DFT results

[PBE+D3] scacchite (MnCl2) (R-3m) (remark: D3 may have made this false): Mn spin magnetic moment ms = 4.32 μB
[DFT (PBE)] Li2Mo2O5(SeO3)2 (Pmn21): E_form = -1.61 eV per atom
[r2SCANh] GaNb4S8 (F-43m, no. 216): Nb spin magnetic moment ms = 0.00 μB
[PBE0] defect chalcopyrite HgGa2S4, r2SCAN-optimized structure: theoretical bandgap = 3.32 eV [observed: band gap 2.84 eV (single crystal, photoelectric measurements)]
[r2SCAN meta-GGA] c-BP, structure relaxed with r2SCAN+rVV10: high-frequency dielectric constant ε∞ = 8.74 [observed: electronic permittivity 8.6 (zincblende)]
[DFT (PBEsol)] CaC2-type KO2: O spin magnetic moment ms = 0.32 μB
[optB88-vdW] ZnO: rigidity modulus μ of the isotropic aggregate = 40.9 GPa, isotropic modulus of elasticity E = 111 GPa, polycrystalline Poisson's ratio ν = 0.363, second-order elastic constant C11 = 193 GPa, second-order elastic constant C12 = 114 GPa, second-order elastic constant C13 = 99.6 GPa [observed: shear modulus 44.2 GPa, Young's modulus 125 GPa (ceramic, approximate, extrapolated to zero porosity, ultrasonic velocity), Poisson's ratio 0.34, C11 209.7 GPa (zincite, single crystal, 298 K), C12 119.7 GPa (wurtzite), C13 106.1 GPa (wurtzite, 298 K)]
[r2SCAN+rVV10] Cs2CdGe3Se8 (P212121, no. 19): cohesive energy E_coh = 3.37 eV per atom
[vdW-DF2] C15 TaV2 (Fd-3m, no. 227): Ta spin magnetic moment ms = 0.00 μB, V spin magnetic moment ms = 0.00 μB
[HSEsol] orthorhombic Al2W3O12: theoretical bandgap = 6.22 eV
[G₀W₀@HSE06] demicheleite-(I) (BiSI), structure relaxed with r2SCAN+rVV10: theoretical bandgap = 2.80 eV [observed: band gap 1.51 eV (powder, diffuse reflectance)]
[BEEF-vdW] B2 YRh: total magnetic moment per atom = 0.00 μ_B/atom
[HSE06, corrected for spin-orbit coupling] Au2HfAl (Fm-3m, no. 225): E_form = -0.55 eV per atom
[OFR2] dimorphite (As4S3): volume = 26.8 Å^3/atom [observed: volume 26.28 Å³/atom (diffraction)]
[DFT-LDA] LaVI5O16 (P21/c, no. 14): total magnetic moment per atom = 0.04 μ_B/atom
[revTPSS] wurtzite CdS (P63mc, no. 186): rigidity modulus μ of the isotropic aggregate = 15.1 GPa, isotropic modulus of elasticity E = 41.6 GPa, polycrystalline Poisson's ratio ν = 0.375, second-order elastic constant C11 = 77.1 GPa, second-order elastic constant C12 = 48.0 GPa, second-order elastic constant C13 = 41.4 GPa [observed: shear modulus 15 GPa (hexagonal, 293 K, polycrystal average from single-crystal data), Young's modulus 42 GPa, Poisson's ratio 0.364 (isotropic average of measured elastic constants), C11 90.7 GPa, C12 54 GPa (greenockite, single crystal, 298 K), C13 46.2 GPa (hexagonal, single crystal)]
[vdW-DF-cx] TbVO4 (I41/amd, no. 141): volume = 13.4 Å^3/atom [observed: volume 13.58 Å³/atom (diffraction)]
[r2SCANh] rocksalt LaP, r2SCAN-optimized structure: theoretical smallest direct band-gap energy Eg,dir = 0.70 eV
[vdW-DF-cx] orthorhombic LaRhO3: volume = 12.4 Å^3/atom [observed: volume 12.43 Å³/atom (294 K, diffraction)]
[optB86b-vdW] TiOCl (Pmmn, no. 59): volume = 16.1 Å^3/atom [observed: volume 17.14 Å³/atom (diffraction)]
[RPBE] NiPS3 (C2/m, no. 12) (remark: it relaxed far from the starting structure): Ni spin magnetic moment ms = 1.22 μB [observed: ordered moment 1.05 μB (monoclinic layered honeycomb, for Ni, quoted from earlier experiment)]
[OFR2] cubic CoSe2 (Pa-3): E_form = -0.37 eV per atom [observed: formation enthalpy -92.5 kJ/mol, or -0.32 eV/atom (298.15 K, from cell measurements at 343 to 431 K, electrochemical cell)]
[PBE0] CsTbCdSe3 (Cmcm, no. 63): volume = 32.4 Å^3/atom [observed: volume 31.23 Å³/atom (153 K, diffraction)]
[BLYP] NaFeO2 (Pna21): Fe spin magnetic moment ms = 3.24 μB [observed: ordered moment 4.2 μB (β, for Fe, 290 K)]